Calculated properties

With HSE06, we obtain for ordered Sn0.1Si0.4Ge0.5 (I-4m2, No. 119) a calculated band gap of 0.8 eV.
With LDA, we obtain for ordered Si0.25Ge0.75 (P3m1, No. 156) ((0001) plane strained biaxially by -0.75%) a volume of 21 Å3/atom.
With optB88-vdW, we obtain for ZrNbC2 (R-3m, No. 166) a N(EF) of 0.336 states/eV per atom and a mean Fermi velocity ⟨vF⟩ of 6.626 10⁵ m/s.
Calculations on FeCoB2 (P21/m) (-3% biaxial strain in the (100) plane) with PBEsol yield a volume of 7 Å3/atom.
With SCAN, we obtain for tantalum disilicide (P6/mmm, No. 191) (remark: doubtful: it includes the strain energy of another functional's geometry) a formation energy from the elements of 0.1 eV atom⁻¹. Measurements on TaSi2 (P6222) find a formation enthalpy of -116 kJ/mol, or -0.401 eV/atom (298.15 K).
With rev-vdW-DF2, we obtain for ZnAl (Cmmm, No. 65) (remark: doubtful: it includes the strain energy of another functional's geometry) a formation energy from the elements of 0.1 eV atom⁻¹.
Calculations on yttrium orthoniobate (P2/c, No. 13) (relaxed from the Pc structure) with WC (remark: doubtful: it includes the strain energy of another functional's geometry) yield a formation energy from the elements of -3.3 eV atom⁻¹.
Calculations on body-centered cubic gold with vdW-DF-cx yield a density of states N(E) averaged over approximately EF ± 0.2 eV of 0.284 states/eV per atom, a mean Fermi velocity ⟨vF⟩ of 13.99 10⁵ m/s, a stiffness matrix element C11 of 161.3 GPa, a stiffness matrix element C12 of 170.0 GPa and a stiffness matrix element C44 of 70.50 GPa.
With SevenNet-0 (machine-learned potential), we obtain for A15 V3Ge a volume of 14 Å3/atom. When V3Ge (Pm-3n) is measured, the volume is 13.69 Å³/atom (diffraction).
With PBEsol, we obtain for Li4PCl (R-3m, No. 166) ((0001) plane strained biaxially by -1%) a CBM effective mass of 0.31 mₑ.
With r2SCAN, we obtain for ordered Ge0.5Si0.5O2 (Pmma, No. 51) (remark: doubtful) a direction-averaged hole mass mh (harmonic mean) of 2.007 mₑ.
With PBE, we obtain for Hf5CN4 (R-3m, No. 166) (-0.75% uniaxial deformation along [1-100]) a density of states N(E) averaged over approximately EF ± 0.2 eV of 0.303 states/eV per atom, a strain energy of 0.798 meV atom⁻¹ and a uniaxial normal stress (compression negative) of -2.824 GPa.
Calculations on CSiO4 (Cmmm, No. 65) with MACE-MPA-0 (machine-learned potential) (remark: doubtful: it relaxed to a cell whose proportions differ from the given one's by over 8%) yield a lowest zone-center optical phonon frequency (negative if imaginary) of -526.2 cm-1.
Calculations on cadmium orthosilicate (I-42d, No. 122) with HSE06@PBE yield a calculated band gap of 3.1 eV.
Calculations on AgGeAs (P42/mmc, No. 131) with PBEsol (remark: without LO-TO splitting) yield a highest Γ-point phonon frequency of 281 cm-1.
With GFN1-xTB (tight binding), we obtain for B8N7P (Cm, No. 8) (+1.6% uniaxial deformation along [100]) a volume of 7 Å3/atom.
With Stillinger-Weber (force field), we obtain for ordered Hg0.5Zn0.5Te (P3m1, No. 156) (+1% uniaxial deformation along [0001]) (remark: without LO-TO splitting) a highest Γ-point phonon frequency of 264 cm-1.
With PBEsol, we obtain for NbWCo6 (P-6m2, No. 187) ((0001) plane strained biaxially by +2.4%) a volume of 12 Å3/atom.
With PBEsol, we obtain for PtNi4Si5 (P4/mmm) a density of states N(E) averaged over approximately EF ± 0.2 eV of 0.323 states/eV per atom.
Calculations on 3C-carborundum with PBEsol yield a total energy with respect to the R3m structure of 0.18 meV atom⁻¹.
With PBE, we obtain for KSn4P3O12 (R3c, No. 161) a direction-averaged hole mass mh (harmonic mean) of 2.219 mₑ.
Calculations on C3Sn (R3m, No. 160) with PBE yield a crystal density of 5.792 g cm⁻³, a ⟨dNN⟩ of 1.724 Å, a cell parameter a of 3.139 Å, a lattice parameter c of 15.60 Å and an average distance from the C site to its 4 nearest neighbors of 1.891 Å.
With PBEsol, we obtain for ScCdInO4 (R3m, No. 160) (remark: doubtful) a direction-averaged hole mass mh (harmonic mean) of 1.583 mₑ.
With SCAN, we obtain for PdPtTe2 (Pmmm, No. 47) a density of states N(E) averaged over approximately EF ± 0.2 eV of 0.168 states/eV per atom and a mean Fermi velocity ⟨vF⟩ of 5.514 10⁵ m/s.
With PBEsol, we obtain for ordered W0.25Mo0.75N (P-6m2, No. 187) (-4.5% uniaxial deformation along [0001]) a mean lateral strain ε_lat of 1.338 %.
Calculations on NbWO5 (Amm2, No. 38) with SevenNet-l3i5 (machine-learned potential) yield a highest Γ-point phonon frequency of the simulation cell of 817.1 cm-1.
Calculations on BaCaYNbO6 (F-43m, No. 216) with PBE yield a volume of 15 Å3/atom.
With r2SCAN, we obtain for MgCd4ZnTe6 (Cm, No. 8) (under biaxial strain of +1% in the (001) plane, other dimensions fixed) a CBM effective mass of 0.11 mₑ.
With HSE06, we obtain for a two-dimensional (2D) nanosheet of manganese dibromide a valence band maximum below the vacuum level of 7.3 eV.
Calculations on ordered AlP0.5As0.5 (Pmn21, No. 31) with PBEsol+D3(BJ) (remark: doubtful) yield a direction-averaged hole mass mh (harmonic mean) of 0.440 mₑ.
With PBEsol, we obtain for Fe3NiB2 (Fmm2, No. 42) a net magnetic moment μ of 0.9 Bohr magnetons per atom.
Calculations on GaBP2 (R3m, No. 160) with PBEsol+D3(BJ) yield a Debye temperature from elastic constants of 599.4 K.